Calculated properties

Formula  Space group  Method  Result  experiment
alpha-Zr  P63/mmc  BLYP  longitudinal wave velocity vl 4.54 km/s; shear wave velocity 2.20 km/s; Debye temperature TD 253 K  longitudinal speed of sound = 4.65 km/s (polycrystal, 293 K), transverse speed of sound = 2.36 km/s, Debye temperature = 291 K (compiled low-temperature limit)
BeAl6O10  #14  optB88-vdW  mean atomic volume 8.8 Å³/atom  -